1. GaTaO4(110) in C2/m, 7.2 Å film: HSE06 calculated smallest direct gap 5.530 eV
2. BiGaO3(11-20) in R-3, 5.2 Å film: r2SCAN calculated smallest direct gap 3.720 eV
3. Li4CuNCl2(100) in Immm, 3.6 Å film: HSE06 calculated smallest direct gap 2.961 eV
4. Li2MgZnN2 in R3m, (11-20) surface, 8.7 Å film: HSE06 calculated smallest direct gap 1.950 eV
5. Pb3SnSe4(100) in I4/mmm, 6.1 Å film: HISS calculated smallest direct gap 1.828 eV
6. Ba2Bi2O2Te3 in C2/m: PBEsol+D3(BJ) calculated smallest direct gap 1.256 eV
7. MgLuAlO4 in R3m, (11-20) surface, 8.4 Å film: HISS calculated smallest direct gap 5.625 eV
8. SrCuSeF in P4/nmm: HSE06 calculated smallest direct gap 2.436 eV; vs experiment: SrCuSeF (P4/nmm): band gap 2.8 eV (film, UV-vis-NIR optical transmission)